DFT results

Y2Sn (P4/nmm)
functional: PET-MAD-S 1.6 (machine-learned potential)
bulk modulus B: 56 GPa

SiTe (Cmc21, #36), initialized in the P21 phase
functional: M06
theoretical energy gap: 1.56 eV
experiment: SiTe (amorphous): optical gap 1.24 eV (mobility edge to mobility edge transition, pump-probe reflectivity)

Cu2HgGeSeTe3 (Cm, #8), (001)-plane biaxial strain: -2.4%
functional: r2SCAN
cell volume per atom: 26.8 Å^3/atom

C4HN5 (P21/c), +2.4% biaxial strain in the (010) plane, other dimensions held
functional: rVV10
CBM effective mass: 2.90 m_0

CrBiSe2 (R-3m, #166)
functional: PBEsol
cell volume per atom: 23.7 Å^3/atom

AuS2Cl (C2221), +1% uniaxial strain along [100], other dimensions held
functional: HSE06+D3
theoretical energy gap: 1.72 eV

Cs3K2AuSb2 (R-3m, #166)
functional: PBEsol
CBM effective mass: 0.20 m_0

MgHgSn2O6 (R3, #146)
functional: mBJ
hole effective mass (harmonic mean over directions): 2.250 m_0

Ca3Ga3Si2SbO14 (P321, #150), (0001)-plane biaxial strain: +3%
functional: DD-RSH-CAM
theoretical direct band gap: 7.326 eV

Ti5Co6Cu (Immm, #71), ε_[001] = +1.5%, uniaxial
functional: r2SCAN
maximum first-shell bond length around titanium: 3.028 Å
average transverse strain: -0.602 %

BeCd3Te3S (R3m, #160)
functional: PBEsol
heat of formation: -0.41 eV per atom

ZrAs2O6F2 (P-3m1, #164)
functional: HSE06+D3
length of lattice vector a: 5.683 Å
length of lattice vector c: 6.093 Å
D_calc: 3.655 g cm⁻³
mean NN distance: 1.700 Å
minimum distance from As to its nearest neighbors: 1.653 Å
maximum first-shell bond length around arsenic: 1.705 Å

Mg2Sc6O (Fm-3m, #225)
functional: r2SCAN+D3(BJ)-ATM
heat of formation: -0.73 eV per atom

HfCoSn (P-62m, #189)
functional: PET-OMat-S (machine-learned potential)
cell volume per atom: 17.4 Å^3/atom

C2HgN2S2 (C2/m, #12)
functional: SevenNet-l3i5+D3(BJ) (machine-learned potential)
cell volume per atom: 19.0 Å^3/atom
experiment: volume 20.12 Å³/atom (diffraction)

CuAg2Sn4 (C2/m, #12)
functional: r2SCAN+rVV10
cell volume per atom: 21.7 Å^3/atom

FrAg2CuSe2 (C2/m, #12)
functional: r2SCAN
cell volume per atom: 33.5 Å^3/atom

ZnCdH4F8 (F222, #22)
functional: SevenNet-0+D3(BJ) (machine-learned potential)
minimum optical phonon frequency ω_min at the Γ point (imaginary modes negative): 55.37 1/cm

CdSiP2 chalcopyrite, (001)-plane biaxial strain: -0.75%
functional: OFR2
CBM effective mass: 0.35 m_0

USAs (P4/nmm, #129)
functional: r2SCAN
net magnetization: 0.89 μB/atom
experiment: saturation moment per atom 0.39 μB (4.2 K, spontaneous moment from easy-axis magnetisation)

K2CuCl3 (I4/mmm, #139)
functional: HSE06
theoretical direct band gap: 3.861 eV
hole effective mass (harmonic mean over directions): 2.608 m_0

Rh3IrAl4 (P4/mmm), +1% biaxial strain in the (110) plane
functional: CHGNet 0.3.0 (machine-learned potential)
strain energy Es: 1.691 meV atom⁻¹
⟨σ∥⟩ (tension positive): 1.911 GPa

Pb2SeS (P4/mmm)
functional: HSE06
theoretical energy gap: 0.69 eV
experiment: PbS0.5Se0.5 (alloy, Fm-3m): band gap 0.33 eV (300 K)

Mg3MoN3 (Cmcm, #63), (001)-plane biaxial strain: +1.6%
functional: HSE06
theoretical energy gap: 0.00 eV

Ca3LaS4 (Cmmm, #65)
functional: PBEsol
cell volume per atom: 22.9 Å^3/atom

BaRh3Sn2 (P6/mmm, #191)
functional: r2SCAN-L
remark: doubtful: it includes the strain energy of another functional's geometry
heat of formation: -0.55 eV per atom

TlMgBiI6 (P312)
functional: PBEsol
c33: 15.15 GPa
c44: 6.99 GPa
ν (Hill average): 0.337
longitudinal acoustic velocity (polycrystalline average): 2.062 km/s
transverse wave speed cT in a polycrystalline solid: 1.023 km/s
Debye temperature from elastic wave velocities: 98.60 K

SnSiO4 (Cc)
functional: r2SCAN
cell volume per atom: 16.3 Å^3/atom

Li2CdSn (Fm-3m, #225)
functional: PBEsol
bulk modulus B: 41 GPa

Au2Cu (Cmmm, #65)
functional: LAK
remark: doubtful: it includes the strain energy of another functional's geometry
heat of formation: 0.02 eV per atom

FeCoPtNi (P2/m), +2% biaxial strain in the (100) plane
functional: vdW-DF-C09
DOS near EF (about ±0.2 eV): 0.871 states/eV per atom
avg. Fermi velocity vF: 3.261 10⁵ m/s
spin polarization ratio near the Fermi energy: -55.61 %
largest atomic spin magnetic moment: 2.852 μB

TiPt2S5Se (Cm, #8), ε_[100] = +0.75%, uniaxial
functional: HSE06+D3(BJ)
theoretical energy gap: 1.36 eV